At the GGA-PBE level, a (001)-oriented B33 HfNi surface (10.2 Å thin film) shows a work function of 4.02 eV. At the PBE0 level, a magnesium dopant on a silicon site (Mg_Si) (next to 4 Si) in CGe2Si5 [I-4] (site fraction 1/20) shows a calculated gap between filled and empty levels of 0.000 eV. At the r²SCAN level, fcc Ir [Fm-3m] shows a volume of 14.3 Å³/atom. Experimentally, it has a volume of 14.15 Å³/atom (diffraction). According to HSE, the (001) surface of rock-salt CaTe [Fm-3m] (12.6 Å film) has an electron affinity of 2.62 eV. Measurements on CaTe (Fm-3m) find an electron affinity of 3.53 eV (temperature dependence of conductivity and thermionic emission). According to GGA-PBE, AgCu3O2 [R-3m] (remark: doubtful) has a static dielectric constant of 10.6. At the GGA-PBE level, a (010)-oriented ordered Cs0.5Rb0.5 surface [P2_1/m] (12.6 Å thin film) (remark: doubtful: the k-mesh, or the interpolation on it, may be too coarse) shows a density of states within about 0.2 eV of the Fermi level of 0.804 states/eV per atom. According to SevenNet-0 (machine-learned potential), ordered Ga0.25Al0.75P0.25As0.75 [Cm] has a formation energy of -0.50 eV/atom. At the GGA-PBE level, a (010)-oriented ordered Mg0.25Cd0.75O surface [Amm2] (8.7 Å thin film) shows an ionization potential of 5.35 eV. At the HSE06@PBE level, O2Sn [P3_221] shows a calculated band gap of 3.43 eV. When O2Sn (rutile, P42/mnm) is measured, the band gap is 3.7 eV. At the DFT-LDA level, a (010)-oriented Si2VY surface [Pmc2_1] (16.1 Å thin film) shows a work function of 3.01 eV. At the GGA-PBEsol level, AgGe2InO6 [R-3] shows a volume of 13.7 Å³/atom. At the r²SCAN level, a neutral C interstitial in 6R-CaSi2 [R-3m] (24-atom cell) shows a density of states within about 0.4 eV of the Fermi level of 0.150 states/eV per atom. According to HSE03, a germanium dopant on a gallium site (Ge_Ga) (site 4 of 4) in ordered In0.5Ga0.5Se [P3m1] (doped with 25% germanium) (remark: doubtful: the step to a band edge, which was taken from another method's bands, may not hold here) has a calculated gap between filled and empty levels of 0.000 eV. At the MACE-MPA-0+D3(BJ) (machine-learned potential) level, a sheet of WS2 [P63/mmc] (3 layers) shows a cleavage energy of 0.50 J/m2. At the r²SCAN level, C2LaNi [Amm2] shows a density of states within about 0.2 eV of the Fermi level of 0.482 states/eV per atom and a mean Fermi velocity of 3.021 10⁵ m/s. At the GGA-PBEsol level, the (100) surface of Nb2AsP [Imm2] (6.7 Å film) shows a work function of 4.65 eV. At the HSEsol level, an isolated sheet of AsP [C2] (1-layer slab) shows a calculated smallest direct gap of 1.401 eV. Measurements on bulk P0.5As0.5 (alloy, Cmce) find a band gap of 0.26 eV (absorption edge from polarised infrared reflection). At the GGA-PBE level, a (010)-oriented ordered In0.5Ga0.5AlS3 surface [Cm] (3.7 Å thin film) (remark: doubtful: it includes the strain energy of another functional's geometry) shows a surface energy of 0.40 J/m2. According to GGA-PBE, a (10-10)-oriented CdN2Zr surface [R-3m] (3.8 Å thin film) has an ionization potential of 4.42 eV. According to MACE-MPA-0 (machine-learned potential), a (11-20)-oriented ordered Mg0.25Zn0.75S0.5Se0.5 surface [P3m1] (10.0 Å thin film) has a surface energy of 0.31 J/m2. At the PBE+D3(BJ) level, Bi2SSeTe [R3m] shows a bulk modulus of 39 GPa. According to GGA-PBE, Pb3Ti2SnO9 [Cmm2] has a lattice constant a of 5.476 Å, a lattice constant b of 16.43 Å and a lattice constant c of 4.859 Å. At the DFT-LDA level, a (101)-oriented film of CuO (ca. 8 Å thick, outermost oxygen exchanged for sulfur) shows a density of states within about 0.2 eV of the Fermi level of 0.522 states/eV per atom and a largest spin moment on one atom of 0.000 μB. At the r²SCAN level, a (001)-oriented alpha-CrO4Sr2 surface (18.8 Å thin film) shows a work function of 2.97 eV. According to PET-OMat-S (machine-learned potential), a neutral Al vacancy (site 2 of 4) in TiTaAl4 [Amm2] (36-atom cell, from the pure elements) has a formation energy of 1.47 eV. According to GGA-PBE, a (010)-oriented GeSiTaTi surface [Cm] (3.6 Å thin film) has a mean distance to the nearest neighbour of 2.576 Å, a distance between the film's outermost nuclei of 2.183 Å and a shortest distance between two atoms of 2.565 Å. According to PBE+D3(BJ), ordered WSe1.5Te0.5 [Pmc2_1] has a volume of 21.0 Å³/atom. According to GGA-PBEsol, a (010)-oriented FeB-type BTi surface (9.1 Å thin film) has a work function of 3.92 eV. At the HSE level, an isolated sheet of Bi2GeSe4 [R3m] (2-layer) (remark: doubtful) shows a work function of 6.20 eV. At the SevenNet-0 (machine-learned potential) level, C substituting for N in WC-type NbN [P-6m2] (1 in 18) shows a substitution energy of 1.73 eV. At the r²SCAN level, LiFeVO4 [Cmcm] shows a volume of 10.8 Å³/atom. At the GGA-PBEsol level, the (11-20) surface of In2PAs [P3m1] (4.2 Å film) shows a mean distance to the nearest neighbour of 2.510 Å, a distance between the film's outermost nuclei of 2.783 Å and a shortest distance between two atoms of 2.481 Å.